Computed values

[rVV10] trigonal Mo₄TiSSe₉ (space group P3m1, trigonal) (remark: without LO-TO splitting): highest phonon wavenumber at q = 0 (without LO–TO splitting) = 374 cm^-1
[SevenNet-l3i5 (machine-learned potential)] VPd7 (space group I4/mmm) (remark: without LO-TO splitting): highest phonon wavenumber at q = 0 (without LO–TO splitting) = 221 cm^-1
[PET-OMAD-S (machine-learned potential)] orthorhombic Pb₃SSeTe (space group Imm2, orthorhombic) (remark: without LO-TO splitting): highest phonon wavenumber at q = 0 (without LO–TO splitting) = 171 cm^-1
[MACE-MPA-0+D3(BJ) (machine-learned potential)] orthorhombic Ag₂ZnGeS₂Se₂ (space group Fmm2, orthorhombic) (remark: without LO-TO splitting): highest phonon wavenumber at q = 0 (without LO–TO splitting) = 334 cm^-1
[PET-OMat-S (machine-learned potential)] orthorhombic Sc₂S₂Te (space group Immm, orthorhombic) (remark: without LO-TO splitting): highest phonon wavenumber at q = 0 (without LO–TO splitting) = 312 cm^-1
[PET-OMat-S (machine-learned potential)] rhombohedral In₈NAs₄Sb₃ (space group R3m, rhombohedral) (remark: without LO-TO splitting): highest phonon wavenumber at q = 0 (without LO–TO splitting) = 463 cm^-1
[PET-OMat-S (machine-learned potential)] trigonal La₉Ni₂Sn₃ (space group P3̄m1, trigonal) (remark: without LO-TO splitting): highest phonon wavenumber at q = 0 (without LO–TO splitting) = 177 cm^-1
[SevenNet-l3i5+D3(BJ) (machine-learned potential)] monoclinic C₂H₂Cl₄ (space group P2₁/c, monoclinic), at a pressure of 1 GPa (remark: without LO-TO splitting): highest phonon wavenumber at q = 0 (without LO–TO splitting) = 3129 cm^-1
[MACE-MPA-0 (machine-learned potential)] rhombohedral Ga₃Al₅P₇As (space group R3m, rhombohedral) (remark: without LO-TO splitting): highest phonon wavenumber at q = 0 (without LO–TO splitting) = 439 cm^-1
[PBEsol] Nb7Ti (space group I4/mmm) (remark: without LO-TO splitting): highest phonon wavenumber at q = 0 (without LO–TO splitting) = 228 cm^-1
[rigid-ion Morse (force field)] layered lithium chromium oxide (space group R3̄m, rhombohedral) (remark: not the ground state; without LO-TO splitting): highest phonon wavenumber at q = 0 (without LO–TO splitting) = 779 cm^-1; vs observed: highest zone-centre phonon 589 cm⁻¹ (powder, Raman scattering at ambient conditions)
[rVV10] monoclinic C₆H₄BCl₃N₂Se (space group C2/m, monoclinic), at a pressure of 1.5 GPa (remark: without LO-TO splitting): highest phonon wavenumber at q = 0 (without LO–TO splitting) = 3175 cm^-1
[PET-MAD-S 1.6+D3(BJ) (machine-learned potential)] trigonal Sn₃S₂Se₄ (space group P3m1, trigonal) (remark: without LO-TO splitting): highest phonon wavenumber at q = 0 (without LO–TO splitting) = 328 cm^-1
[SevenNet-l3i5 (machine-learned potential)] trigonal Pb₅Se₄Te (space group P3m1, trigonal) (remark: without LO-TO splitting): highest phonon wavenumber at q = 0 (without LO–TO splitting) = 130 cm^-1
[MACE-MPA-0 (machine-learned potential)] tetragonal Hf₄CrC₂N₃ (space group I4mm, tetragonal) (remark: not the ground state; without LO-TO splitting): highest phonon wavenumber at q = 0 (without LO–TO splitting) = 709 cm^-1
[r2SCAN+D3(BJ)] triclinic C₁₃H₁₂N₂O₂ (space group P1̄, triclinic), at a pressure of 1 GPa (remark: without LO-TO splitting): highest phonon wavenumber at q = 0 (without LO–TO splitting) = 3227 cm^-1